First-principles data

Q: What does PBE give for diamond cubic Si?
A: The mean atomic volume is 20.4 Å^3/atom.
Measurements on it find a volume of 20.02 Å³/atom (298 K, diffraction).

Task: estimate the GFN1-xTB (tight binding) result for c-BP (uniaxial strain ε = -0.75% along [111]).
Answer: mean atomic volume 11.9 Å^3/atom
In experiments on unstrained BP (F-43m), the volume is 11.68 Å³/atom (diffraction).